Calculated properties

With PBEsol, we obtain for the aluminum tin selenide AlSnSe2 (I4/mcm) a Debye temperature from elastic constants of 192.7 K. With PBEsol, we obtain for Nb3CuRh2 intermetallic (C2/m) a V/N of 15.1 Å^3/atom. Calculations on Zr2N2O (C2/m) with AM05 yield a V/N of 13.8 Å^3/atom. With ωB97X, we obtain for the sodium beryllium phosphide NaBeP (P-6m2) a V/N of 17.6 Å^3/atom. Calculations on IrSbS (Pca21) with r2SCAN yield a frequency of the lowest Γ-point optical mode (negative values denote imaginary frequencies) of 109.5 cm^-1, an average lattice thermal conductivity at room temperature of 21.44 W/(m·K) and a direction-averaged lattice contribution to the thermal conductivity at room temperature with every element isotopically pure of 21.79 W/(m·K). With HSE06, we obtain for Cs2GeF2Cl4 (I4/mmm) a calculated Eg^dir of 4.564 eV. Calculations on the rubidium zinc chloride Rb2ZnCl4 (I4/mmm) with PBEsol yield an orientationally averaged effective hole mass (harmonic average) of 0.857 m0, a Hill shear modulus of 9.64 GPa, a Young's modulus (Voigt–Reuss–Hill average) of 25.28 GPa, an elastic modulus C11 of 39.23 GPa and an elastic modulus C12 of 9.70 GPa. With PBEsol, we obtain for NiRhAl2 intermetallic (R3m) (keeping the NiAgAl2 lattice) (remark: without LO-TO splitting) a highest phonon wavenumber at q = 0 (without LO–TO splitting) of 326 cm^-1. With PBEsol, we obtain for the barium strontium ruthenium oxide Ba2SrRuO6 (I4/m) (biaxially strained by -0.5% in the (001) plane) (remark: not the ground state; without LO-TO splitting) a highest phonon wavenumber at q = 0 (without LO–TO splitting) of 733 cm^-1. Calculations on NbRuPt2 (P4/mmm) with LDA yield a DOS within ~0.2 eV of EF of 0.598 states/eV per atom and an average Fermi velocity of 4.131 10⁵ m/s. Calculations on CsRbLi2Hg2Te4 (Cmm2) with r2SCAN yield an a of 6.641 Å, a b-axis length of 15.78 Å, a length of lattice vector c of 6.903 Å, a density of 5.252 g/cc and an average nearest-neighbor distance of 2.949 Å. With PBEsol+DMFT, we obtain for the lanthanum cobalt phosphide LaCoP (I41md) (keeping the LaRhP lattice) a highest long-lived on-site d-electron moment in the paramagnetic (PM) phase of 0.574 μB, a maximum instantaneous local moment of a d shell of 1.521 μB and a mass enhancement m*/m of 1.757. Calculations on Au3Hg2 intermetallic (I4/mmm) with r2SCAN yield a formation energy per atom of 0.09 eV atom⁻¹. Calculations on the niobium selenide Nb2Se5 (C2/c) with LDA (remark: doubtful: it includes the strain energy of another functional's geometry) yield a formation energy per atom of -0.53 eV atom⁻¹. With PET-OMat-S (machine-learned potential), we obtain for KAsF6 (R-3) (-1.5% uniaxial strain parallel to [0001]) a V/N of 15.2 Å^3/atom. In the lab, unstrained KAsF6 (R-3) shows a volume of 14.17 Å³/atom (291 K, diffraction). Calculations on MgCN2 (R-3m) (+1% biaxial strain in the (11-20) plane) with HSE06 yield a calculated Eg^dir of 5.910 eV. With PBEsol, we obtain for NbMoW (Imma) a V/N of 16.9 Å^3/atom. Calculations on Mg4Pt3AuGa2 intermetallic (C2) (biaxially strained by +2% in the (001) plane) with r2SCAN yield a frequency of the lowest Γ-point optical mode (negative values denote imaginary frequencies) of 49.27 cm^-1. Calculations on Hf4PtPd (P4/mmm) with RPA@r2SCAN yield a formation energy per atom of -0.63 eV atom⁻¹. With MACE-MPA-0 (machine-learned potential), we obtain for LaPdAl intermetallic (P-6m2) a bulk elastic modulus of 64 GPa. With r2SCAN, we obtain for Ga2AlP3 (I-4m2) (+3% biaxial strain in the (001) plane) a V/N of 21.0 Å^3/atom. With SevenNet-l3i5 (machine-learned potential), we obtain for the copper hafnium arsenide CuHfAs2 (R-3m) (remark: doubtful: it relaxed to a cell whose proportions differ from the given one's by over 8%) a bulk elastic modulus of 103 GPa. Calculations on TiWGeSi3 (C2) with r2SCAN yield a DOS within ~0.2 eV of EF of 0.304 states/eV per atom, an isotropically averaged Drude plasma energy of 3.277 eV and a ⟨ρλ⟩ (orientational average) of 22.23 10⁻¹⁶ Ω m². With r2SCAN, we obtain for CoNiIr4 (P4/mmm) a V/N of 13.1 Å^3/atom.